First-principles data

According to DFT (r2SCAN), Na2HgI4 (space group I-4) (+2% biaxial strain in the (001) plane) has a CBM effective mass of 0.55 m₀.
At the LAK level, hcp Zn shows a D(E) averaged from about 0.2 eV below to about 0.2 eV above EF of 0.207 states/eV per atom and an avg. Fermi velocity vF of 13.27 10⁵ m/s.
At the DFT-PBEsol level, NbRuCoAl (space group P4mm) (uniaxially strained by -1% along [001]) shows an average strain perpendicular to the loading direction of 0.315 %.
At the PET-OMat-S (machine-learned potential) level, Sr₂InSbN₄ (space group C2/m) (-1.5% isotropic strain within the (001) plane) shows a volume per atom of 15 Å³/atom.
According to PET-MAD-S 1.6 (machine-learned potential), GeHf5N8 (space group R-3m) has an elastic stiffness constant C44 of 70.18 GPa, an isotropic Poisson ratio (VRH) of 0.314, a polycrystalline P-wave velocity of 5.847 km/s, a polycrystalline transverse sound velocity of 3.045 km/s and a θD from elastic constants of 435.7 K.
At the DFT (r2SCAN) level, HgAlO₂ (space group R3̄m) shows a D(E) averaged from about 0.2 eV below to about 0.2 eV above EF of 0.360 states/eV per atom and an avg. Fermi velocity vF of 3.714 10⁵ m/s.
At the DFT-PBEsol level, MgZnO2 (space group P3m1) shows a volume per atom of 12 Å³/atom.
According to PET-OMAD-S (machine-learned potential), ordered Sc₀.₅In₀.₅N (space group C2/m) has a formation energy per atom of -0.9 eV per atom.
At the DFT-PBE level, ZrVAl (space group Amm2) shows a volume per atom of 17 Å³/atom.
At the PW91 level, CsCl-type CsH shows a volume per atom of 28 Å³/atom. Experiment gives CsH (Fm-3m) a volume of 32.40 Å³/atom (diffraction).
At the PBE+U level, FeAl₂O₄ (space group I4₁/amd) shows a largest on-site spin moment of 3.710 μ_B.
According to PBE+D2, InBN₂ (space group P6̄2m) has a theoretical electronic band gap of 1.1 eV.
According to DFT-PBEsol, BaPbSn₂O₆ (space group Amm2) has a volume per atom of 14 Å³/atom.
According to PET-OMat-S (machine-learned potential), PtNi₄ (space group R3̄m) (-2% isotropic strain within the (0001) plane) has a strain energy of 14.09 meV atom⁻¹ and a half-trace of the in-plane stress tensor (compression negative) of -9.843 GPa.
According to DFT (r2SCAN), Li₆V₂CrF₁₈ (space group C2/m) has a largest on-site spin moment of 2.220 μ_B.
According to MS2, rock salt CrN (space group Fm3̄m) (remark: not the ground state) has a magnetization M of 1.4 μB per atom.